DFT results

r²SCAN+U run on MnTi3O8 (space group P2/m, No. 10) finished: highest magnetic moment on any atom = 2.55 Bohr magnetons, volume magnetization μ0M = 0.00 T, ferromagnetic stabilization energy relative to the lowest competing magnetic order = -3 meV per magnetic atom
r²SCAN+U run on Ca2CuMoO6 (space group P-1) finished: highest magnetic moment on any atom = 0.65 Bohr magnetons, volume magnetization μ0M = 0.00 T, ferromagnetic stabilization energy relative to the lowest competing magnetic order = -20.8 meV per magnetic atom
r²SCAN+D4 run on alpha-VTeO4 (space group P21/c) (remark: the magnetic order is undecided) finished: highest magnetic moment on any atom = 0.69 Bohr magnetons, volume magnetization μ0M = 0.15 T, ferromagnetic stabilization energy relative to the lowest competing magnetic order = 0.0 meV per magnetic atom
r²SCAN+rVV10 run on CsBaTa3Ru8In2Sn5 (space group Pmmm, No. 47) (remark: the magnetic order is undecided) finished: highest magnetic moment on any atom = 0.06 Bohr magnetons, volume magnetization μ0M = 0.01 T, Fermi-level spin polarization magnitude = 6 %
r2SCAN run on UNi3 (space group P-4m2) (remark: the magnetic order is undecided) finished: highest magnetic moment on any atom = 1.89 Bohr magnetons, volume magnetization μ0M = 0.38 T, Fermi-level spin polarization magnitude = 61 %, ferromagnetic stabilization energy relative to the lowest competing magnetic order = 4 meV per magnetic atom
r2SCAN run on BaIr3O6 (space group Cmcm, No. 63) (remark: the magnetic order is undecided) finished: highest magnetic moment on any atom = 0.16 Bohr magnetons, volume magnetization μ0M = 0.08 T, Fermi-level spin polarization magnitude = 64 %, ferromagnetic stabilization energy relative to the lowest competing magnetic order = 0.0 meV per magnetic atom
r²SCAN+rVV10 run on La5Ni2PtGa2Si3BrF (space group R3m, No. 160) (remark: the magnetic order is undecided) finished: highest magnetic moment on any atom = 0.14 Bohr magnetons, Fermi-level spin polarization magnitude = 24 %, ferromagnetic stabilization energy relative to the lowest competing magnetic order = 0.0 meV per magnetic atom
r²SCAN+U run on double perovskite Ba2CoWO6 finished: highest magnetic moment on any atom = 2.65 Bohr magnetons, volume magnetization μ0M = 0.00 T, ferromagnetic stabilization energy relative to the lowest competing magnetic order = -7 meV per magnetic atom; vs measured: ordered moment = 2 μB (cubic double perovskite, rock-salt ordered, powder, for Co, 2 K, neutron diffraction), saturation moment per atom = 0.21 μB (in a saturating field, 1.6 K, pulsed-field magnetization)
r2SCAN run on Sr2RuMoO8 (space group I-4, No. 82) finished: highest magnetic moment on any atom = 0.81 Bohr magnetons, volume magnetization μ0M = 0.00 T, ferromagnetic stabilization energy relative to the lowest competing magnetic order = -5 meV per magnetic atom
r2SCAN run on Co3Pt (space group P2/m, No. 10) finished: highest magnetic moment on any atom = 2.13 Bohr magnetons, volume magnetization μ0M = 1.49 T, Fermi-level spin polarization magnitude = 71 %, ferromagnetic stabilization energy relative to the lowest competing magnetic order = 27 meV per magnetic atom; vs measured: Co3Pt (phase not stated): saturation magnetisation = 1.382 T
r2SCAN run on Fe5Si (space group P-3m1, No. 164) finished: highest magnetic moment on any atom = 2.73 Bohr magnetons, volume magnetization μ0M = 2.11 T, Fermi-level spin polarization magnitude = 48 %, ferromagnetic stabilization energy relative to the lowest competing magnetic order = 52 meV per magnetic atom
r2SCAN run on Hf11N15 (space group C2/m) (remark: the magnetic order is undecided) finished: highest magnetic moment on any atom = 0.61 Bohr magnetons, volume magnetization μ0M = 0.03 T, Fermi-level spin polarization magnitude = 100 %, ferromagnetic stabilization energy relative to the lowest competing magnetic order = 0.0 meV per magnetic atom
r2SCAN run on V7Si16 (space group F222, No. 22) (remark: the magnetic order is undecided) finished: highest magnetic moment on any atom = 0.15 Bohr magnetons, volume magnetization μ0M = 0.02 T, Fermi-level spin polarization magnitude = 7 %, ferromagnetic stabilization energy relative to the lowest competing magnetic order = 1 meV per magnetic atom
r2SCAN run on VMo2CrAl6Si2 (space group P1, No. 1) finished: highest magnetic moment on any atom = 2.77 Bohr magnetons, volume magnetization μ0M = 0.00 T, Fermi-level spin polarization magnitude = 0.00 %
r2SCAN run on FeO (space group C2/m, No. 12) finished: highest magnetic moment on any atom = 3.30 Bohr magnetons, volume magnetization μ0M = 0.00 T; vs measured: FeO (Fm-3m): ordered moment = 4.03 μB (for Fe, for the composition Fe₀.₉₉O, at 8 K, by neutron diffraction, on a powder)
r²SCAN+rVV10 run on SrIrF6 (space group R-3, No. 148) (remark: the magnetic order is undecided) finished: highest magnetic moment on any atom = 0.52 Bohr magnetons, volume magnetization μ0M = 0.10 T, ferromagnetic stabilization energy relative to the lowest competing magnetic order = 0.0 meV per magnetic atom
r2SCAN run on Ni2Pd4Pt3 (space group Cmmm, No. 65) finished: highest magnetic moment on any atom = 1.12 Bohr magnetons, volume magnetization μ0M = 0.41 T, Fermi-level spin polarization magnitude = 46 %, ferromagnetic stabilization energy relative to the lowest competing magnetic order = 7 meV per magnetic atom
r2SCAN run on V6NiPd (space group Pm-3, No. 200) finished: highest magnetic moment on any atom = 0.69 Bohr magnetons, volume magnetization μ0M = 0.00 T, Fermi-level spin polarization magnitude = 0.00 %, ferromagnetic stabilization energy relative to the lowest competing magnetic order = -17 meV per magnetic atom
r2SCAN run on Ir2MnSi (space group I4/mmm, No. 139) finished: highest magnetic moment on any atom = 3.67 Bohr magnetons, volume magnetization μ0M = 0.00 T, Fermi-level spin polarization magnitude = 0.00 %, ferromagnetic stabilization energy relative to the lowest competing magnetic order = -14 meV per magnetic atom
r²SCAN+rVV10 run on MoGa6Al7Sb6As7F (space group R3, No. 146) finished: highest magnetic moment on any atom = 2.73 Bohr magnetons, volume magnetization μ0M = 0.00 T, Fermi-level spin polarization magnitude = 0.00 %, ferromagnetic stabilization energy relative to the lowest competing magnetic order = -11 meV per magnetic atom
r2SCAN run on Sc2WAl3 (space group Cmcm, No. 63) (remark: the magnetic order is undecided) finished: highest magnetic moment on any atom = 0.22 Bohr magnetons, volume magnetization μ0M = 0.10 T, Fermi-level spin polarization magnitude = 8 %, ferromagnetic stabilization energy relative to the lowest competing magnetic order = 0.0 meV per magnetic atom
r²SCAN+U run on V2Mo3O12 (space group Pca21) finished: highest magnetic moment on any atom = 0.98 Bohr magnetons, volume magnetization μ0M = 0.00 T, ferromagnetic stabilization energy relative to the lowest competing magnetic order = -6 meV per magnetic atom
r2SCAN run on Al15CrN16 (space group P3m1, No. 156) finished: highest magnetic moment on any atom = 2.25 Bohr magnetons, volume magnetization μ0M = 0.00 T, ferromagnetic stabilization energy relative to the lowest competing magnetic order = -5 meV per magnetic atom
r2SCAN run on V8O6(OH)10S (space group P-1, No. 2) (remark: the magnetic order is undecided) finished: highest magnetic moment on any atom = 1.57 Bohr magnetons, volume magnetization μ0M = 0.56 T, ferromagnetic stabilization energy relative to the lowest competing magnetic order = 0.4 meV per magnetic atom